Crystal & Space group & Method & Remark & Result & experiment \\
\hline
Ti3Ge & I-4 & DFT-r2SCAN & - & K$_0$ 127 GPa & - \\
tetragonal SrTiN$_2$ & P4/nmm & the RPA on formation and cohesion (on r²SCAN's orbitals) & from hcp Ti & RPA formation energy -1.45 eV atom⁻¹ & - \\
tetragonal LaBiOSe$_2$ & P4/nmm & vdW-DF3-opt2 & - & crystallographic density D$_x$ 6.94 g/cm³ & - \\
monoclinic CaLaCrTiO$_6$ & Pc & r²SCAN+U & - & crystallographic density D$_x$ 5.40 g/cm³; decomposition energy ΔE$_d$ (compound minus competing phases) 2 meV atom⁻¹ & - \\
cubic Co$_2$MnGe & Fm$\bar{3}$m & r²SCAN+DMFT at 600 K with a fixed double counting & - & magnetic-ion character at the poorer band edge in DMFT, set to 0 if gapless or if a wide band determines the gap 0.00 %; average long-lived magnetic moment of the Mn atoms from DMFT 3.35 Bohr magnetons & - \\
monoclinic BaTe$_4$O$_9$ & C2/c & G0W0@HSE06 & - & lowest direct HSE06+G0W0 bandgap 5.44 eV; E$_g$^dir − E$_g$ (HSE06+G0W0) 0.09 eV & - \\
Ba2ZnO3 & C2/c & DFT-r2SCAN & - & net magnetic moment μ 0.00 μB per atom & - \\
monoclinic BaS$_2$ & C2/c & DFT-HSE06 & - & computed electronic band gap 2.71 eV & BaS2 (C2/c): optical gap = 2.7 eV (give or take 0.1, taken as an indirect gap, at room temperature, from a Tauc plot of transmittance, on a polycrystalline film) \\